DFT results

When Ti₂TaNbSi₈ in Cm, monoclinic is calculated with PET-MAD-S 1.6 (machine-learned potential), the Voigt–Reuss–Hill shear modulus is 96.41 GPa, the Hill-averaged Young's modulus is 235.8 GPa, the Poisson's ratio (Hill) is 0.223, the longitudinal sound velocity vl (polycrystalline) is 6.865 km s⁻¹, the shear sound speed (polycrystalline) is 4.101 km s⁻¹ and the Debye temperature derived from elastic moduli is 556.1 K.
When Zn₄HgSnS₆ in P-3m1, trigonal is calculated with DFT-PBE, the ρ is 5.723 g/cc, the mean NN distance is 2.578 Å, the lattice parameter a is 3.735 Å, the c lattice constant is 18.57 Å and the average distance from the Zn site to its 6 nearest neighbors is 2.588 Å.
When HgZnSn₂O₆ in R3, rhombohedral (+2.4% (0001) biaxial strain) is calculated with TASK, the calculated Eg is 1.63 eV.
We ran HSE06@PBE on Ba₂HgGa₂O₆ in R-3m, rhombohedral and found that its calculated minimum direct energy gap is 2.145 eV.
We ran PET-OMat-S (machine-learned potential) on ordered Hf₀.₂₅Ti₀.₇₅Si in Pm, monoclinic (-3% strain applied along the [100] axis) and found that its cell volume per atom is 15.3 Å³/atom.
When LaYGa2O6 in P4/mmm (at 6 GPa) is calculated with DFT-PBEsol, the lattice parameter a is 3.793 Å, the c lattice constant is 7.580 Å, the ρ is 7.053 g/cc, the mean NN distance is 2.045 Å, the shortest O–neighbor distance in the first coordination shell is 1.872 Å and the longest O–neighbour distance in the first coordination sphere is 1.918 Å.
When δ-hafnium mononitride (+3% (001) biaxial strain) is calculated with DFT (r2SCAN), the N(E) within ~0.2 eV of EF is 0.301 states/eV per atom, the avg. Fermi velocity vF is 10.79 10⁵ m/s and the average in-plane normal stress (+ tensile, − compressive) is 16.73 GPa.
We ran DFT (r2SCAN) on rutile stannic oxide (-0.8% (001) biaxial strain) and found that its out-of-plane strain normal to (001) is 0.576 %.
We ran DFT-PBEsol on a 2D sheet of WTe₂ (tungsten telluride) (uniaxial strain of +0.8% in the sheet plane, transverse to the shortest primitive vector) (remark: without LO-TO splitting) and found that its highest optical phonon frequency at Γ is 248 cm⁻¹.
We ran DFT (LDA) on ZrGeSi2O8 in P2/m (-1% biaxial strain in the (100) plane) and found that its average electron effective mass is 0.69 m_e.
In the lab, GaP (P63mc) shows a band gap of 2.19 eV (nanostructure, film, 10 K, photoluminescence excitation). We ran HSE06+D3(BJ) on wurtzite gallium(III) phosphide in P6₃mc, hexagonal and found that its calculated Eg is 2.24 eV.
When WC-type molybdenum monocarbide is calculated with DFT (r2SCAN) (remark: without LO-TO splitting), the highest optical phonon frequency at Γ is 605 cm⁻¹.
When LaLuAl₂O₆ in R32, rhombohedral is calculated with WC (remark: doubtful), the orientationally averaged effective hole mass (harmonic average) is 0.934 m_e.
When unstrained SiO2 (P42/mnm) is measured, the optical gap is 8.75 eV (single crystal, 290 K, optical absorption threshold). When β-tridymite silicon dioxide in P6₃/mmc, hexagonal (-1.2% (0001) biaxial strain) is calculated with PBE+D3, the calculated minimum direct energy gap is 5.389 eV.
We ran DFT-PBEsol on BaFe2HfO6 in P4/mmm (on the lattice of BaAl2HfO6) (remark: doubtful) and found that its net magnetization is 0.40 Bohr magnetons per atom.
When ordered Sn₀.₂Si₀.₈C in R3m, rhombohedral (at a pressure of 3 GPa) is calculated with GFN1-xTB (tight binding), the cell volume per atom is 11.5 Å³/atom.